formula & space group & case & measured & method & remark & result \\
\hline
alpha-quartz silicon dioxide & P3221 & - & - & LDA & doubtful & harmonic mean of the directional hole effective masses 3.131 m0 \\
As2Cu3I2Ta & Cmm2 & - & - & PET-MAD-S 1.6 (machine-learned potential) & - & bulk elastic modulus 28 GPa \\
PbSn4Se5 & I4/mmm & -1.6% biaxial strain in the (001) plane & - & PBEsol & - & length of lattice vector a 4.159 angstrom; cell length c 29.98 angstrom; D_calc 6.898 g/cm³; nearest-neighbor distance averaged over all atoms 2.941 angstrom; minimum first-shell distance around Sn 2.941 angstrom; longest Sn–neighbour distance in the first coordination sphere 3.011 angstrom \\
C2SiTi & P63mc & - & - & GW (G0W0 from PBE) & - & calculated smallest valence-to-conduction band gap at the same k-point 1.716 eV \\
Cu2Nb & P6422 & under 4.5 GPa & - & PBEsol & - & density of electronic states g(E) within roughly 0.2 eV on either side of the Fermi level 0.657 states/eV per atom \\
HfNbSe4 & - & free-standing 2D crystal & - & r2SCAN & doubtful: it includes the strain energy of another functional's geometry & enthalpy of formation -1.19 eV/atom \\
ZrSi2N4 & P21/m & on the lattice of GeSi2N4 & - & PBEsol & - & calculated smallest valence-to-conduction band gap at the same k-point 1.869 eV \\
BiNbO6Sr2 & P4/mmm & - & - & PBEsol & - & volume per atom 15.4 A^3/atom \\
BiLi & P4/mmm & - & - & PW91 & doubtful & density of electronic states g(E) within roughly 0.2 eV on either side of the Fermi level 0.339 states/eV per atom \\
cubic diamond (carbon) & - & (001) in-plane biaxial strain of +3.6% & unstrained C (cubic, Fd-3m): density 3.51 g/cm³ & PBEsol & - & D_calc 3.351 g/cm³; nearest-neighbor distance averaged over all atoms 1.570 angstrom; minimum first-shell distance around C 1.570 angstrom; longest C–neighbour distance in the first coordination sphere 1.570 angstrom; strain perpendicular to the (001) plane -0.927 % \\
ordered W0.75Mo0.25Te2 & Pm & under 1 GPa & - & PBE+D3(BJ) & - & longest Te–neighbour distance in the first coordination sphere 2.808 angstrom; volume change -1.980 % \\
MoSi4Ti2W & Pmm2 & (001) in-plane biaxial strain of +3% & - & PBEsol & - & longest W–neighbour distance in the first coordination sphere 3.141 angstrom; strain perpendicular to the (001) plane -2.889 % \\
Ga2SeS & P-6m2 & - & - & r2SCAN+rVV10 & - & calculated smallest valence-to-conduction band gap at the same k-point 1.644 eV \\
shandite-type Co3S2Sn2 & - & alternating spin-up and spin-down (0001) planes & Co3S2Sn2 (R-3m): volume 15.54 Å³/atom (diffraction) & PBEsol & - & volume per atom 15.0 A^3/atom \\
C3Nb4Ta2 & C2/m & ordered C2/m structure with 50% unlike-atom pairs & - & PBEsol & - & volume per atom 13.7 A^3/atom \\
InN2Y & R-3m & - & - & PBE & - & volume per atom 13.9 A^3/atom \\
calcite-type titanium borate & - & - & - & AM05 & - & calculated band gap Eg 0.00 eV \\
CoIrSi4 & R-3m & under 16 GPa & - & LAK & - & volume per atom 13.0 A^3/atom \\
As2Ga3P & P3m1 & (0001) in-plane biaxial strain of +0.5% & - & GFN1-xTB (tight binding) & without LO-TO splitting & highest-frequency Γ mode without LO–TO splitting 311 cm^-1 \\
Mo2W & P-3m1 & +2.4% uniaxial deformation along [0001] & - & EAM (force field) & - & frequency of the lowest Γ-point optical mode (negative values denote imaginary frequencies) 162.3 cm^-1 \\
CoMnCSe & Pmn21 & - & - & MACE-MPA-0 (machine-learned potential) & - & bulk elastic modulus 91 GPa \\
TiSi3O8 & C2/m & on the lattice of TiGe3O8 & - & PBE & without LO-TO splitting & highest-frequency Γ mode without LO–TO splitting 721 cm^-1 \\
VO & I-4m2 & on the lattice of FeO & - & PBEsol+U & - & magnetic moment per atom 0.00 μB per atom \\
Mg4HfTiO8 & P2221 & +0.8% biaxial strain in the (001) plane & - & AM05 & - & calculated band gap Eg 3.58 eV \\